## Ti4P3 (I-43d), neutral N interstitial, 28-atom cell
HSE06 results
D(E) averaged from about 0.4 eV below to about 0.4 eV above E_F: 0.455 states/eV per atom

## Ni20Fe3B6 (Fm-3m)
WC results
D(E) averaged from about 0.4 eV below to about 0.4 eV above E_F: 0.769 states/eV per atom
spin polarization P close to the Fermi level: -24.98 %
maximum atom-resolved spin moment: 3.038 μB

## Zn3HgS4 (P3m1)
HISS results
calculated bandgap: 2.33 eV

## BaSO4 (Pnma), (100)-oriented surface, film 4.4 angstroms in thickness
optB88-vdW results
remark: doubtful: it includes the strain energy of another functional's geometry
surface energy σ: 0.69 J m-2

## NiSr2Ge (R3m), Zn replacing Ge, on 1 of 7 sublattice sites
HSE06 results
D(E) averaged from about 0.4 eV below to about 0.4 eV above E_F: 0.591 states/eV per atom

## SiP (R3m), two-dimensional structure, 1 layer thick
r²SCAN+D3(BJ) results
calculated E_g (direct): 2.528 eV
measured: bulk SiP (Cmc21): band gap 1.71 eV

## MnTe (F-43m)
HSE06 results
Poisson's ratio (Hill): 0.358
longitudinal sound velocity v_l (polycrystalline): 3.547 km s⁻¹
polycrystalline transverse sound velocity: 1.669 km s⁻¹
Debye temperature Θ_D from the average sound velocity: 174.2 K
measured: MnTe (hexagonal, P63/mmc): longitudinal speed of sound 3.42 km/s (82 K, in 40 kOe magnetic field), transverse speed of sound 1.83 km/s (81 K, in 40 kOe magnetic field), Debye temperature 160 K

## InPdPtSc (F-43m)
PBEsol+DMFT results
maximum long-time d-shell magnetic moment in the paramagnetic phase: 0.000 μB
maximum short-time (τ = 0) d-shell moment: 0.697 μB
mass enhancement factor: 1.006

## NiAsS (Pca21)
PBEsol+DMFT results
maximum long-time d-shell magnetic moment in the paramagnetic phase: 0.147 μB
maximum short-time (τ = 0) d-shell moment: 1.061 μB
mass enhancement factor: 1.274

## SnGeSi2O8 (Pm)
PBEsol results
static ε_r: 12.5

## Ti4HfC5 (I4/m), (110)-oriented surface, film 9.8 angstroms in thickness
PBEsol results
surface energy σ: 2.85 J m-2

## RbScHgF6 (P312), O substituting for F, 16.7% O
evGW0@r²SCAN results
calculated largest E_g near the Fermi energy: 5.372 eV
calculated electronic gap between occupied and empty levels: 5.372 eV

## PtK2Sb2 (Cmcm)
r²SCAN results
effective mass of electrons: 0.18 m0

## Ni2CoMn (P4/mmm), Ti replacing Mn, on 1 of 8 sublattice sites
r²SCAN+rVV10 results
remark: doubtful
D(E) averaged from about 0.4 eV below to about 0.4 eV above E_F: 0.624 states/eV per atom
spin polarization P close to the Fermi level: -43.82 %
total spin magnetic moment of the cell: 49.21 μB
maximum atom-resolved spin moment: 3.629 μB

## ZnSeF (C2), (100)-oriented surface, film 17.0 angstroms in thickness
HSEsol results
calculated E_g (direct): 2.232 eV

## Cd4Ge4As7P (R3m)
PET-OMAD-S (machine-learned potential) results
highest Γ-point phonon frequency of the simulation cell: 363.0 cm-1
formation energy referenced to the Cm phases of CdGeP2 and CdGeAs2: -11.10 meV per atom

## PdAs2O6 (P-31m), (11-20)-oriented surface, film 9.8 angstroms in thickness
r²SCAN results
ionisation energy: 6.81 eV

## AlIn3N3P (P3m1), Pb replacing In (next to 4 N), on 1 of 12 sublattice sites
r²SCAN results
ΔE_sub: 2.32 eV

## SnZnKCs (P2_1/m), Ge replacing Sn, on 1 of 8 sublattice sites
PBEsol results
unit-cell edge length a: 6.451 angstrom
cell length b: 6.380 angstrom
unit cell dimension c: 7.685 angstrom
mean dopant–neighbour distance over the 2 closest atoms: 2.395 angstrom
ΔV_atom/V_atom: -1.417 %

## BiYLaTe (R3m)
r²SCAN results
D(E) averaged from about 0.2 eV below to about 0.2 eV above E_F: 0.437 states/eV per atom
average Fermi velocity: 6.135 10⁵ m/s

## Al7Ni5Pt2 (P2/m)
r²SCAN results
ΔE_f: -0.78 eV per atom

## Rh3Ir (Pm-3m)
HSE12s results
D(E) averaged from about 0.2 eV below to about 0.2 eV above E_F: 0.893 states/eV per atom
average Fermi velocity: 6.552 10⁵ m/s

## AlWTaTi (P4mm), (110)-oriented surface, film 9.2 angstroms in thickness
r²SCAN results
surface energy σ: 2.44 J m-2

## Ag2In2STeSe2 (C2)
r²SCAN results
ΔE_f: -0.50 eV per atom

## RbMgBi (P4/nmm), (100) surface, 7.4 Å film
WC results
remark: doubtful: it includes the strain energy of another functional's geometry
surface energy σ: 0.41 J m-2

## Mg6In2Ga (P-62m)
r²SCAN results
volume: 21.7 Å³ per atom

## Ga2InZr2 (P4/mbm), Si replacing Ga, doped with 25% silicon
HSE06 results
D(E) averaged from about 0.4 eV below to about 0.4 eV above E_F: 0.463 states/eV per atom

## AlNiRuNb (F-43m), (110)-oriented surface, film 8.6 angstroms in thickness
LDA results
E_vac − E_F: 4.63 eV

## Ni2Mo (I4/mmm), (001)-oriented surface, film 5.4 angstroms in thickness
r²SCAN results
D(E) averaged from about 0.2 eV below to about 0.2 eV above E_F: 0.921 states/eV per atom

## PtTaGe (P2_1/m)
r²SCAN results
volume: 16.2 Å³ per atom

## MgZrTiO5 (C2/m)
rMS-RPBEl results
remark: doubtful
hole effective mass m_h* harmonically averaged over directions: 1.234 m0

## Mg4SeSTe2 (I-4)
r²SCAN results
effective mass of electrons: 0.22 m0